Computed values

Formula & Symmetry & Case & Functional & Result & observed \\
\hline
CsAuS (cesium gold sulfide) & Cmcm & - & PET-OMAD-S (machine-learned potential) & G$_{H}$ 5.74 GPa; modulus of elasticity (Hill average) 15.18 GPa; Voigt-Reuss-Hill Poisson ratio ν$_{VRH}$ 0.323; polycrystalline longitudinal elastic wave velocity v$_{l}$ 1.883 km s⁻¹; isotropic aggregate V$_{S}$ 0.964 km s⁻¹; θ$_{D}$ from elastic constants 100.8 K & - \\
Al6PAs2Sb3 & P3m1 & +0.75% biaxial strain in the (0001) plane & PET-OMat-S (machine-learned potential) & orientation-averaged phonon thermal conductivity at room temperature 18.57 W m-1 K-1; lattice thermal conductivity perpendicular to the c axis at room temperature 21.95 W m-1 K-1; lattice thermal conductivity in the c direction at room temperature 11.80 W m-1 K-1; κ$_{l}$,avg (300 K, no isotope scattering) 18.75 W m-1 K-1 & - \\
L12 MnPt3 & Pm-3m & +1.6% biaxial strain in the (110) plane & PET-OMat-S (machine-learned potential) & cell volume per atom 15 Å^3/atom & unstrained MnPt3 (Pm-3m): volume = 14.83 Å³/atom (diffraction) \\
TiZrCu$_{2}$ intermetallic & P4mm & - & MACE-MPA-0 (machine-learned potential) & G$_{H}$ 49.39 GPa; modulus of elasticity (Hill average) 130.1 GPa; single-crystal elastic constant C11 154.7 GPa; single-crystal elastic constant C12 99.99 GPa; single-crystal elastic constant C13 98.92 GPa; single-crystal elastic constant C33 161.7 GPa & - \\